Simulation summary

Calculations on CuSiP2 in I-42d, no. 122 with r²SCAN yield a cell length a of 5.257 Å, a lattice constant c of 10.24 Å, a density of 3.605 g/cm^3, a ⟨dNN⟩ of 2.256 Å, a minimum first-shell coordination distance d_min of Si of 2.258 Å and a maximum distance from Si to its first-shell neighbors of 2.258 Å.

Calculations on Li4UO5 in I4/m, no. 87 ((001) plane strained biaxially by +0.75%) with r²SCAN yield a cell length a of 6.740 Å, a lattice constant c of 4.422 Å, a density of 5.717 g/cm^3, a ⟨dNN⟩ of 2.036 Å, a minimum first-shell coordination distance d_min of U of 2.022 Å and a maximum distance from U to its first-shell neighbors of 2.211 Å. In experiments on unstrained Li4UO5 (I4/m), a = 6.736, c = 4.457 Å (298 K, powder neutron diffraction).

Calculations on Sr6Ca6SnSi5 in P-6, no. 174 ((0001) plane strained biaxially by -1.5%) with r²SCAN yield a cell length a of 8.027 Å, a lattice constant c of 9.849 Å, a density of 3.098 g/cm^3, a ⟨dNN⟩ of 3.152 Å, a minimum first-shell coordination distance d_min of Sn of 3.152 Å and a maximum distance from Sn to its first-shell neighbors of 3.480 Å.

With HSE06+D3, we obtain for C38H22 in P21/c, no. 14 (pressurized to 2 GPa) a cell length a of 11.16 Å, a unit-cell parameter b of 5.710 Å, a lattice constant c of 17.69 Å, a density of 1.432 g/cm^3, a ⟨dNN⟩ of 1.154 Å and a minimum first-shell coordination distance d_min of C of 1.078 Å. Experiment gives C38H22 (P21/c) a = 11.787, b = 5.957, c = 18.334 Å (single crystal, 173 K, single-crystal X-ray diffraction, on the paper's own axes).

Calculations on Sc5AsS4 in Immm, no. 71 with r²SCAN yield a cell length a of 3.730 Å, a unit-cell parameter b of 5.262 Å, a lattice constant c of 18.60 Å, a density of 3.893 g/cm^3 and a ⟨dNN⟩ of 2.620 Å.

With r²SCAN, we obtain for anti-CdI2-type Ta2C a cell length a of 3.114 Å, a lattice constant c of 4.945 Å, a density of 14.95 g/cm^3 and a ⟨dNN⟩ of 2.192 Å. In experiments on Ta2C (P-3m1), a = 3.103, c = 4.938 Å (experimental value quoted from Bowman) and the density is 15 g/cm³.

With HSE, we obtain for Mg4CdZnS6 in P2/m, no. 10 a cell length a of 6.408 Å, a unit-cell parameter b of 3.695 Å, a lattice constant c of 9.039 Å, a density of 3.626 g/cm^3, a ⟨dNN⟩ of 2.593 Å and a cell angle beta (conventional cell) of 90.05 deg.

With HSE06+D3, we obtain for ScBi3Sb2Te9 in P3m1, no. 156 (uniaxial strain ε = +1% along [11-20]) a cell length a of 4.299 Å, a lattice constant c of 30.87 Å, a density of 6.894 g/cm^3, a ⟨dNN⟩ of 3.014 Å, a minimum first-shell coordination distance d_min of Te of 2.868 Å and a maximum distance from Te to its first-shell neighbors of 3.289 Å.

With r²SCAN, we obtain for Zr5Te4 in I4/m, no. 87 ((001) plane strained biaxially by +0.8%) a cell length a of 10.95 Å, a lattice constant c of 3.857 Å, a density of 6.945 g/cm^3, a ⟨dNN⟩ of 2.955 Å, a minimum first-shell coordination distance d_min of Te of 2.936 Å and a maximum distance from Te to its first-shell neighbors of 3.107 Å. In the lab, unstrained Zr5Te4 (I4/m) shows a = 10.766, c = 3.842 Å (293 K, diffraction).

With r²SCAN, we obtain for ScGaNb2O8 in P-1 (+3% biaxial strain in the (010) plane) a cell length a of 4.866 Å, a unit-cell parameter b of 5.484 Å, a lattice constant c of 10.35 Å, a density of 5.151 g/cm^3, a ⟨dNN⟩ of 1.951 Å and a minimum first-shell coordination distance d_min of Ga of 1.989 Å.

Calculations on PtSi2 in C2/m with r²SCAN yield a cell length a of 8.154 Å, a unit-cell parameter b of 3.785 Å, a lattice constant c of 7.174 Å, a density of 8.871 g/cm^3, a ⟨dNN⟩ of 2.410 Å and a cell angle beta (conventional cell) of 121.8 deg.

Calculations on MoRu3Co2 in P-6m2, no. 187 with GGA-PBEsol yield a cell length a of 2.667 Å, a lattice constant c of 12.43 Å, a density of 11.22 g/cm^3 and a ⟨dNN⟩ of 2.543 Å.

Calculations on Ti5Co6Cu in Immm, no. 71 (uniaxial strain ε = -1.5% along [001]) with r²SCAN yield a cell length a of 4.048 Å, a unit-cell parameter b of 6.183 Å, a lattice constant c of 11.86 Å, a density of 7.343 g/cm^3, a ⟨dNN⟩ of 2.465 Å and a minimum first-shell coordination distance d_min of Ti of 2.445 Å.

Calculations on V2GaC in P63/mmc with r²SCAN yield a cell length a of 2.917 Å, a lattice constant c of 12.79 Å, a density of 6.471 g/cm^3, a ⟨dNN⟩ of 2.180 Å, a minimum first-shell coordination distance d_min of Ga of 2.692 Å and a maximum distance from Ga to its first-shell neighbors of 2.917 Å. In the lab, it shows a = 2.93, c = 12.84 Å (MAX phase) and a density of 6.39 g/cm³ (theoretical density from lattice parameters).

Calculations on C14H14N4O6 in P-1, no. 2 (uniaxial strain ε = +1.5% along [100]) with r²SCAN+D3(BJ) (remark: doubtful: two programs disagree under rVV10) yield a cell length a of 3.693 Å. In experiments on C14H14N4O6 (P-1), a = 3.671, b = 7.603, c = 12.478 Å (single crystal, 100 K, single-crystal X-ray diffraction, on the paper's own axes).

Calculations on In4SiS4 in Cc, no. 9 (uniaxial strain ε = -1% along [010]) with GGA-PBEsol yield a cell length a of 13.71 Å, a unit-cell parameter b of 10.73 Å, a lattice constant c of 6.593 Å, a density of 4.666 g/cm^3, a ⟨dNN⟩ of 2.438 Å and a minimum first-shell coordination distance d_min of In of 2.732 Å.

Calculations on Ag4Ge2S4TeSe in Cm (+2% biaxial strain in the (001) plane) with r²SCAN yield a cell length a of 7.320 Å, a unit-cell parameter b of 12.20 Å, a lattice constant c of 6.677 Å, a density of 5.077 g/cm^3, a ⟨dNN⟩ of 2.376 Å and a minimum first-shell coordination distance d_min of Ag of 2.529 Å.

Calculations on kesterite MgCu2SnSe4 with r²SCAN yield a cell length a of 5.754 Å, a lattice constant c of 11.59 Å, a density of 5.072 g/cm^3 and a ⟨dNN⟩ of 2.458 Å. Experimentally, MgCu2SnSe4 (tetragonal, I-42m) has a density of 5.197 g/cm³ (polycrystal, calculated from X-ray cell).

With r²SCAN, we obtain for Zr3Pd2Ni2P4 in Pm, no. 6 a cell length a of 6.461 Å, a unit-cell parameter b of 3.768 Å, a lattice constant c of 7.143 Å, a density of 6.952 g/cm^3, a ⟨dNN⟩ of 2.407 Å and a cell angle beta (conventional cell) of 91.54 deg.

With r²SCAN, we obtain for Ta2Nb2Cr6CoNi in P2/m, no. 10 a cell length a of 4.956 Å, a unit-cell parameter b of 4.728 Å, a lattice constant c of 6.858 Å, a density of 10.12 g/cm^3, a ⟨dNN⟩ of 2.519 Å and a cell angle beta (conventional cell) of 93.54 deg.

With r²SCAN, we obtain for SrMgAuSi2 in I-4m2, no. 119 a cell length a of 4.335 Å, a lattice constant c of 10.87 Å, a density of 5.934 g/cm^3 and a ⟨dNN⟩ of 2.665 Å.

Calculations on Cu3AgTiTe4 in I222, no. 23 ((001) plane strained biaxially by -2.4%) with r²SCAN yield a cell length a of 5.854 Å, a unit-cell parameter b of 6.085 Å, a lattice constant c of 12.32 Å, a density of 6.486 g/cm^3, a ⟨dNN⟩ of 2.572 Å and a minimum first-shell coordination distance d_min of Ti of 2.675 Å.

Calculations on C26H12S8 in P-1, no. 2 (pressurized to 1 GPa) with rVV10 yield a cell length a of 5.890 Å, a unit-cell parameter b of 13.13 Å, a lattice constant c of 15.00 Å, a density of 1.770 g/cm^3, a ⟨dNN⟩ of 1.293 Å and a minimum first-shell coordination distance d_min of S of 1.718 Å. When C26H12S8 (P-1) is measured, a = 6.033, b = 13.627, c = 15.26 Å (single crystal, 113 K, single-crystal X-ray diffraction, on the paper's own axes).

Calculations on CoCu in P3m1, no. 156 (pressurized to 2 GPa) with GGA-PBEsol yield a cell length a of 2.467 Å, a lattice constant c of 8.154 Å, a density of 9.466 g/cm^3, a ⟨dNN⟩ of 2.422 Å and an average of the 12 shortest interatomic distances from the Co site of 2.458 Å.